DFT results

compound & symmetry & case & theory & remark & result & observed \\
\hline
NaTl-type LiZn & Fd-3m & (110) surface & RPBE & - & adsorption energy of intact N$_{2}$ (RPBE) -0.08 eV & - \\
CrGa2 & P4/mmm & (001) surface & DFT-r2SCAN & - & work function 3.99 eV & - \\
wolframite-type MgWO4 & P2/c & (100) surface & r²SCAN+rVV10 & - & surface energy σ 1.61 J/m^2 & - \\
AgCuZnGeTe$_{4}$ & I$\bar{4}$ & - & r²SCAN+rVV10 & - & atomic volume 28.3 A^3/atom & - \\
Ta$_{2}$MnB$_{2}$ & P4/mbm & - & DFT-r2SCAN & - & atomic volume 11.2 A^3/atom & - \\
ordered Cu$_{3}$PTe$_{0.125}$Se$_{2}$S$_{1.875}$ & P1 & - & r²SCANh & - & ΔE$_{f}$ -0.30 eV/atom & - \\
In$_{3}$PS$_{3}$ & Pmn2$_{1}$ & - & r²SCAN+rVV10 & - & atomic volume 26.2 A^3/atom & - \\
Ti$_{7}$TaC$_{8}$ & Fm$\bar{3}$m & - & DFT-r2SCAN & - & ρ 6.19 g/cc; ΔE vs. competing phases -2 meV atom⁻¹; cohesive energy of the solid 7.33 eV/atom; DOS at the Fermi level 0.17 per eV per atom & - \\
ZrNi$_{2}$Al$_{5}$ (101) surface & I4/mmm & non-spin-polarized & DFT-r2SCAN & - & work function 4.51 eV & - \\
TbNi4B & P6/mmm & - & DFT-r2SCAN & 4f moments left out & net spin moment 0.00 μB/atom & saturation moment per atom 1.05 μB (polycrystal, magnetization) \\
PrGd$_{7}$Ga$_{8}$O$_{24}$ & Cm & - & DFT-r2SCAN & 4f moments left out; the magnetic order is undecided & net spin moment 0.17 μB/atom & - \\
AgCuIn2Sn2S8 & Imm2 & - & DFT-HSE06 & - & theoretical minimum direct band gap 1.56 eV; bandgap calculated with spin–orbit coupling (SOC) 1.42 eV & - \\
Ca2Au3As & Fmmm & - & DFT-r2SCAN & - & ρ 9.15 g/cc; ΔE vs. competing phases 36 meV atom⁻¹; cohesive energy of the solid 3.73 eV/atom; DOS at the Fermi level 0.33 per eV per atom & - \\
Ti$_{2}$CrRh (103) surface & P4/mmm & - & DFT-r2SCAN & - & surface energy σ 2.45 J/m^2 & - \\
CdAlSbS & Pna21 & - & DFT-r2SCAN & - & atomic volume 26.9 A^3/atom & - \\
LaCoGe & P4/nmm & - & DFT-r2SCAN & - & maximum magnetic moment on an individual atom 1.48 Bohr magnetons; magnetisation μ$_{0M}$ 0.00 T; abs((N_↑ − N_↓)/(N_↑ + N_↓)) at E$_{F}$ 0.00 % & - \\